1. AlInK2Sb2 [No. 8], (1+1) SL: PBEsol mean atomic volume 34 Å³/atom
2. BaO4Sr [No. 12], (1+1) SL: HSE06 (remark: doubtful: two programs disagree under PBEsol) mean atomic volume 15 Å³/atom
3. MnP-type IrSi: HSE06 mean atomic volume 14 Å³/atom; vs measured: volume = 13.99 Å³/atom (diffraction)
4. AuCdPd4W2 [No. 166], (1+1) SL: r2SCAN mean atomic volume 16 Å³/atom
5. CoMo2Ni [No. 139]: r2SCAN mean atomic volume 13 Å³/atom
6. Al2CuRu [No. 123], (4+4) SL: PET-OMat-S (machine-learned potential) mean atomic volume 13 Å³/atom
7. Ba2MgCu3P4 [P-4m2]: PET-OMAD-S (machine-learned potential) mean atomic volume 18 Å³/atom
8. Ba2MoO8W [No. 13], (2+2) SL: r2SCAN mean atomic volume 17 Å³/atom
9. L12 GaPt3 [No. 221]: PBEsol mean atomic volume 15 Å³/atom; vs measured: GaPt3 (P4/mbm): volume = 14.76 Å³/atom (diffraction)
10. FSeY [No. 12]: r2SCAN mean atomic volume 21 Å³/atom; vs measured: FSeY (Pnma): volume = 21.28 Å³/atom (diffraction)
11. MgCdTe2 [Pmmn], 4 + 4 superlattice: MACE-MPA-0 (machine-learned potential) mean atomic volume 28 Å³/atom
12. CaGeMgN4Si [No. 82], (1+1) SL: PET-OMat-S (machine-learned potential) mean atomic volume 12 Å³/atom
13. S2Sn [No. 122]: HSE06 mean atomic volume 30 Å³/atom
14. Al2CrGa2Ti4W [No. 10], (2+2) SL: r2SCAN mean atomic volume 16 Å³/atom
15. CoNiPt2 [No. 47], (4+4) SL: PBEsol mean atomic volume 13 Å³/atom
16. PbSnW6 [No. 200], (1+1) SL: r2SCAN mean atomic volume 17 Å³/atom
17. Co4CuTa [No. 216]: PBEsol mean atomic volume 11 Å³/atom
18. Heusler Co2GaNb: WC mean atomic volume 13 Å³/atom; vs measured: volume = 13.17 Å³/atom (diffraction)
19. FeGa2MnNi4 [No. 123]: MACE-MPA-0 (machine-learned potential) mean atomic volume 12 Å³/atom
20. Fe2IrRhTi4 [No. 123], (1+1) SL: WC mean atomic volume 14 Å³/atom
21. AgCd10Cu [No. 123], (1+1) SL: PET-OMat-S (machine-learned potential) mean atomic volume 21 Å³/atom
22. Ir3Rh3Sn2 [No. 166], (1+1) SL: PET-OMAD-S (machine-learned potential) mean atomic volume 15 Å³/atom
23. LaPdAlGa [Amm2], 1 + 1 superlattice: r2SCAN mean atomic volume 22 Å³/atom
24. M'-YTaO4 [P2/c]: SevenNet-0 (machine-learned potential) mean atomic volume 13 Å³/atom; vs measured: volume = 12.22 Å³/atom (diffraction)